compound	symmetry	case	observed	method	remark	result
ordered Ta₀.₂₅Nb₀.₇₅N	No. 44	(100) surface, 5.9 Å thick film	-	DFT (PBEsol)	-	average nearest-neighbor distance 2.060 angstrom; distance between the top and bottom atomic planes of the slab 4.375 angstrom; minimum distance between any two atoms 1.991 angstrom
YScSi₂O₇	No. 5	-	-	r2SCAN meta-GGA	-	cell length a 6.716 angstrom; b 8.681 angstrom; lattice parameter c 4.683 angstrom
ordered Sn₀.₅Ge₀.₅O₂	No. 31	(100) surface, 4.6 Å thick film	-	DFT (PBEsol)	-	average nearest-neighbor distance 1.816 angstrom; distance between the top and bottom atomic planes of the slab 4.853 angstrom; minimum distance between any two atoms 1.655 angstrom
ordered Na₀.₅Li₀.₅Se₀.₂₅S₀.₇₅	No. 156	-	-	PBE+D3	-	electron effective mass 0.42 m_e
rocksalt BaS	-	(001) surface, 19.3 Å thick film	BaS (cubic, Fm-3m): ionisation energy = 4.9 eV (298 K, photoelectric threshold)	PBE+D3(BJ)	-	VBM depth below vacuum 4.18 eV
In₂Ga₄ScAlO₁₂	No. 1	-	-	r2SCAN meta-GGA	doubtful: it includes the strain energy of another functional's geometry	formation energy from the elements -2.28 eV atom⁻¹
Au₂O₃	No. 43	(010) surface, 13.0 Å thick film	-	HSE06@PBE	doubtful: the step to a band edge, which was taken from another method's bands, may not hold here	calculated energy band gap 1.11 eV
ordered Mg₁.₅Cd₀.₅HF₃	No. 12	-	-	SevenNet-0 (machine-learned potential)	doubtful: the cell and its end members may not have kept one structure	ΔE_mix vs. Cmmm Mg₃CdF₈ and Cmmm Mg₃CdH₈ 48.34 meV per atom
SiGe	P3m1	P substituting for Si (site 4 of 4), 1 in 16	-	DFT-LDA	doubtful	net spin magnetization integrated over the cell 0.001 μB; maximum local spin moment 0.000 μB
Tl4V2O7	P-3m1	(10-10) surface, 5.3 Å film	-	r2SCAN meta-GGA	-	surface energy per unit area 0.28 J/m2
SnGe2O6	C2	-	-	rigid-ion Morse (force field)	-	Voigt–Reuss–Hill shear modulus 13.41 GPa; VRH Young's modulus 26.48 GPa; highest phonon frequency at q = 0 for the cell used in the calculation 1012 1/cm; Poisson's ratio νH in the Hill approximation -0.013; polycrystalline P-wave velocity 2.695 km/s; vt (polycrystal) 1.918 km/s
WMo₂	No. 69	(010) surface, 11.1 Å thick film	-	DFT (PBEsol)	-	E_vac − EF 4.70 eV
CuSe2	Pnnm	neutral Se interstitial, 24-atom cell	-	DFT (PBEsol)	-	density of states within about 0.4 eV of the Fermi energy 0.447 states/eV per atom
TeSe	No. 123	(110) surface, 14.3 Å thick film	-	PET-OMat-S (machine-learned potential)	-	surface energy per unit area 0.10 J/m2
TiOCl	No. 59	sheet, 2 ML	-	DFT-LDA	doubtful	E_vac − EF 5.39 eV
graphite (C)	No. 194	sheet, 2 ML	C (P63/mmc): band gap = 0.0 eV (film, 1 layer, electrical transport in field-effect transistors)	rSCAN	-	calculated energy band gap 0.00 eV
CoNiCu₂	No. 8	-	-	DFT (PBE)	-	density of states within about 0.4 eV of the Fermi energy 1.006 states/eV per atom; spin polarization around the Fermi energy -61.31 %; maximum local spin moment 1.713 μB
InPN₂	No. 156	sheet, 2 ML	-	DFT-LDA	-	density of states within about 0.2 eV of the Fermi energy 0.222 states/eV per atom
ScSbSeTe₂	No. 160	sheet, 1L	-	DFT-LDA	doubtful	VBM depth below vacuum 5.86 eV
TiNbRu₂	No. 123	V_Ti (q = 0), vs. pure elements, 32 atoms/cell	-	DFT (PBE)	-	formation enthalpy 2.38 eV
Sr₂CaGa₃Ge₃H₃	No. 146	-	-	DFT (PBEsol)	doubtful	static dielectric constant ε0 23.2
MoSnSi	No. 153	(0001) surface, 4.7 Å thick film	-	vdW-DF-cx	doubtful: it includes the strain energy of another functional's geometry	surface energy per unit area 1.38 J/m2
HfSSe	No. 12	sheet, 3 ML	-	HSE06@PBE	-	electron affinity χ 4.88 eV
GaAl₂BAs₄	No. 8	-	-	WC	-	calculated widest DOS gap near the Fermi level EF 0.390 eV; calculated electronic gap between occupied and empty levels 0.390 eV
WMo2Si6	C222	-	-	SevenNet-0 (machine-learned potential)	-	lowest zone-center optical phonon frequency (negative if imaginary) 82.60 1/cm
scheelite-type KO₄I	-	-	-	PBE0@PBE	-	calculated minimum direct energy gap 5.227 eV
C49 TiSi₂	-	(001) surface, 5.3 Å thick film	TiSi2 (Fddd): work function = 3.95 eV	DFT (PBEsol)	-	E_vac − EF 4.51 eV
LaLu₅Sc₂O₁₂	No. 8	-	-	MACE-MPA-0+D3(BJ) (machine-learned potential)	-	V/N 13.2 Å3/atom
MgZn₂O₃	No. 4	N_O (next to 4 Zn), on 1 of 12 sublattice sites	-	DFT (PBE)	-	cell length a 3.287 angstrom; b 5.253 angstrom; lattice parameter c 8.715 angstrom; mean distance between the dopant and its 4 nearest neighbours 1.970 angstrom; per-atom volume change ΔV/V0 -0.055 %
RuSi	No. 19	Ga_Si, biaxial ε∥ = +1.5% on (001), doping level 1/16	-	DFT (PBEsol)	-	cell length a 4.627 angstrom; b 4.760 angstrom; lattice parameter c 4.760 angstrom; mean distance between the dopant and its 13 nearest neighbours 2.731 angstrom; per-atom volume change ΔV/V0 0.198 %
scheelite-type BaWO4	I41/a	-	formation enthalpy = -407.7 kcal/mol (298 K)	DFT (PBE)	-	formation energy from the elements -2.74 eV atom⁻¹
ordered Ga₀.₈Al₀.₂P	No. 160	(112̄0) surface, 5.8 Å thick film	-	DFT (PBEsol)	-	VBM depth below vacuum 5.45 eV